{"compound": "TlMnSe2", "space_group": "I-4m2", "method": "r²SCAN", "density [g/cm³]": 6.58, "cohesive energy [eV/atom]": 3.16, "states at Fermi level [per eV per atom]": 0.44}
{"compound": "Y3Ag2Hg3", "space_group": "P-62m", "method": "DFT-LDA", "volume [Å³ per atom]": 22.3}
{"compound": "BiPaO4", "space_group": "Pmmn", "method": "r2SCAN, of the electrons alone, at long wavelengths", "refractive index": 2.500, "birefringence": 0.088}
{"compound": "CsTl7", "space_group": "R-3m", "method": "r²SCAN", "formation energy [eV per atom]": -0.02}
{"compound": "Ru2Al3", "space_group": "I4/mmm", "method": "r2SCAN, from the optical spectrum", "plasma energy of the free electrons [eV]": 4.40}
{"compound": "Li2MgCd", "space_group": "Fm-3m", "method": "GGA-PBEsol", "resistivity at 300 K of a square wire 8 nm wide [μΩ cm]": 17.3}
{"compound": "YThSb2Te2", "space_group": "P4mm", "method": "r2SCAN+rVV10", "volume [Å³ per atom]": 29.0}
{"compound": "MgAuIn", "space_group": "F-43m", "system": "compare: mixture", "method": "GGA-PBE", "volume in PBE [Å³ per atom]": 23.18, "formation energy in PBE [eV per atom]": -0.408}
{"compound": "GeH3F", "space_group": "Cmc21", "method": "HSE", "calculated least direct gap [eV]": 6.90}
{"compound": "NaIrTe2", "space_group": "R-3m", "method": "r2SCAN+rVV10", "magnetic moment [μB per atom]": 0.00}
{"compound": "Sc3BeN", "space_group": "Pm-3m", "method": "r2SCAN+rVV10", "volume [Å³ per atom]": 16.4}
{"compound": "CsUO3Cl", "space_group": "P21/m", "method": "r²SCAN", "share of the lattice thermal conductivity that is tunnelling between modes in r2SCAN at 300 K [%]": 14, "ratio of the best direction's lattice thermal conductivity to the worst's at 300 K by the Boltzmann equation in r2SCAN": 5.51, "lattice thermal conductivity in its worst direction at 300 K by the Boltzmann equation in r2SCAN [W/(m K)]": 0.39, "mean width of the phonons, as a share of their frequency, in r2SCAN at 300 K [%]": 4.8, "lattice thermal conductivity in its best direction at 300 K by the Boltzmann equation in r2SCAN [W/(m K)]": 2.15, "mean lattice thermal conductivity with one isotope of each element at 300 K by the Boltzmann equation in r2SCAN [W/(m K)]": 1.05}
{"compound": "Rh4InAs3", "space_group": "Imm2", "method": "linear response in r2SCAN", "electron-phonon coupling λ": 0.32}
{"compound": "β-copper(I) tetraiodomercurate(II)", "method": "r2SCAN+rVV10", "volume [Å³ per atom]": 32.1, "measured": "volume 32.45 Å³/atom (diffraction)"}
{"compound": "Na2PtAsP", "space_group": "Cmcm", "method": "GGA-PBE", "magnetic moment [μB per atom]": 0.00}
{"compound": "Hf2Ti2Nb3H", "space_group": "I-4m2", "method": "r²SCAN", "volume [Å³ per atom]": 16.9}
{"compound": "LiCa2Ta3O10", "space_group": "I-4m2", "method": "r²SCAN", "remark": "or more", "electron mass in the heaviest direction [mₑ]": 50, "hole mass in the heaviest direction [mₑ]": 50}
{"compound": "perovskite potassium tantalate", "method": "r²SCAN", "hole mass in the heaviest direction [mₑ]": 2.02, "holes' distance to the next band at their edge [eV]": 0.00, "electrons' least distance to the next band, among the states near their edge [eV]": 0.00, "holes' least distance to the next band, among the states near their edge [eV]": 0.00, "distance from the electrons' edge to the other spin's [eV]": 0.00, "distance from the holes' edge to the other spin's [eV]": 0.00}
{"compound": "Hg4(BF4)F", "space_group": "P1", "method": "optB86b-vdW", "magnetic moment [μB per atom]": 0.00}
{"compound": "TaRu3C", "space_group": "Pm-3m", "method": "GGA-PBEsol", "shear modulus [GPa]": 165, "Young's modulus [GPa]": 422}
{"compound": "Rh2BeZn", "space_group": "P4/mmm", "method": "GGA-PBEsol", "phonon-limited resistivity at 300 K along the best direction [μΩ cm]": 7.58, "ratio of the highest to the lowest resistivity by direction": 1.33, "phonon-limited resistivity at 77 K by Ziman's formula [μΩ cm]": 1.20, "rise of the phonon-limited resistivity with temperature at 300 K [% per K]": 0.37, "Drude lifetime of the electrons at 300 K [fs]": 11.6, "plasma energy in PBEsol [eV]": 7.15}
{"compound": "BaBiBS4", "space_group": "C2/m", "method": "r²SCAN", "magnetic moment [μB per atom]": 0.00}
{"compound": "CuBe2", "space_group": "Fd-3m", "method": "r²SCAN", "density [g/cm³]": 5.11, "energy above competing phases [meV/atom]": -32, "cohesive energy [eV/atom]": 3.98, "states at Fermi level [per eV per atom]": 0.14}
{"compound": "SiH2", "space_group": "Pnma", "method": "r2SCAN+rVV10", "volume [Å³ per atom]": 16.4}
{"compound": "LiBaP", "space_group": "P4/nmm", "method": "r²SCAN", "density [g/cm³]": 3.93, "energy above competing phases [meV/atom]": -38, "cohesive energy [eV/atom]": 3.44}
{"compound": "BaSb2Po5", "space_group": "P4/mmm", "method": "r²SCAN", "density [g/cm³]": 7.80, "energy above competing phases [meV/atom]": 170, "cohesive energy [eV/atom]": 2.58, "states at Fermi level [per eV per atom]": 0.45}
{"compound": "potassium trichlorocuprate(I) (K2CuCl3)", "space_group": "Pnma", "method": "r2SCAN+rVV10", "volume [Å³ per atom]": 24.9}
{"compound": "Tl2Ba3I8", "space_group": "C2", "method": "r2SCAN+rVV10", "formation energy [eV per atom]": -1.64}
{"compound": "GaTeI", "space_group": "Pnnm", "system": "gap: own, wavelength: 589, thickness: 500", "method": "r2SCAN+rVV10 with independent particles and r2SCAN+rVV10's gap, at long wavelengths", "long-wave refractive index by independent particles": 2.73, "long-wave birefringence by independent particles": 0.224}
{"compound": "Cs2AgSbBr6", "space_group": "P-3m1", "method": "DD-r2SCANH with spin-orbit coupling", "excess of the least direct gap over the band gap by DD-r2SCANH [eV]": 0.47}
{"compound": "Sr2AcCu3O6", "space_group": "C2/m", "method": "r2SCAN+rVV10", "magnetic moment [μB per atom]": 0.00}
{"compound": "Si3P2", "space_group": "Imma", "method": "r²SCAN", "mean mass of the heavier carrier [mₑ]": 0.35}